formula & space group & system & functional & remark & result & experiment \\
\hline
intermetallic TiRuNiAl & P4mm, No. 99 & - & PET-OMat-S (machine-learned potential) & - & lowest ω_opt(Γ) (< 0 if imaginary) 164.9 1/cm & - \\
PtPdGeSi & Pmn2_1, No. 31 & - & PBEsol & - & DOS within ~0.2 eV of EF 0.256 states/eV per atom & - \\
lithium copper hafnium selenide LiCuHf2Se5 & Cmcm, No. 63 & - & PBE & - & calculated density 6.391 g/cm3; average nearest-neighbor distance ⟨dNN⟩ 2.583 Å; lattice parameter along the a axis 3.776 Å; unit cell dimension b 13.80 Å; lattice parameter c 16.39 Å; avg. distance from Li to its 6 NNs 2.836 Å & - \\
ordered Ga0.5Al1.5O3 & R3, No. 146 & substitutional Si impurity at the Al site (SiAl) (site 1 of 3), 1 of 12 replaced & PBE & doubtful: it includes the strain energy of another functional's geometry & substitutional energy 4.21 eV & - \\
Ta2AsP & - & (11-20) film, about 10 Å thick & r²SCAN+SOC & - & WF 4.22 eV & - \\
lanthanum yttrium tantalum oxide LaYTa2O8 & P2, No. 3 & neutral native Y interstitial (Y_i), 24 atoms/cell & PBE & - & maximum host-atom displacement 0.486 Å & - \\
Si-I & - & - & LDA & - & calculated band gap Eg 0.47 eV & band gap = 1.1 eV (diamond cubic) \\
indium gallium oxide InGaO3 & Cm, No. 8 & - & PBE0@PBE & - & calculated band gap Eg 3.76 eV & InGaO3 (β-Ga2O3 type, C2/m): band gap = 3.3 eV (approximate) \\
ordered WS1.5Se0.5 & P3m1, No. 156 & substitutional Bi impurity at the W site (BiW) (next to 6 S), 1 of 8 replaced & MACE-MPA-0+D3(BJ) (machine-learned potential) & - & substitutional energy 5.44 eV & - \\
intermetallic Co2PtNi2 & R3m, No. 160 & (11-20)-oriented surface, thickness t = 5.1 Å & PBEsol & - & DOS within ~0.2 eV of EF 1.354 states/eV per atom; spin polarization around the Fermi energy -77.70 %; largest single-site spin moment (m_max) 1.947 Bohr magnetons & - \\
ordered Sn1.5Ge1.5N4 & R3, No. 146 & neutral O interstitial defect (O_i), 28 atoms/cell & HSE06+D3(BJ) & - & calculated largest gap near EF 2.141 eV; calculated HOMO-LUMO gap 2.141 eV & - \\
intermetallic CoAl2 & P-3m1, No. 164 & - & PBEsol & - & DOS within ~0.2 eV of EF 0.594 states/eV per atom; mean carrier speed at the Fermi energy 4.671 10⁵ m/s; spin polarization around the Fermi energy -7.08 %; largest single-site spin moment (m_max) 0.564 Bohr magnetons & - \\
TiHfCN & R3m, No. 160 & substitutional Zr impurity at the Hf site (ZrHf), 1 of 7 replaced & PBE & - & DOS within ~0.4 eV of EF 0.301 states/eV per atom & - \\
intermetallic Ni2Cu & I4/mmm, No. 139 & (1 0 0)-oriented surface, thickness t = 4.9 Å & PBEsol & - & E_surf 2.44 J/m2 & - \\
zirconium titanium nitride ZrTi2N3 & Immm, No. 71 & - & LDA & - & DOS within ~0.4 eV of EF 0.419 states/eV per atom & - \\
Sb4S3Te2Se & Pm, No. 6 & - & PBE+D3(BJ) & - & enthalpy of formation -0.24 eV per atom & - \\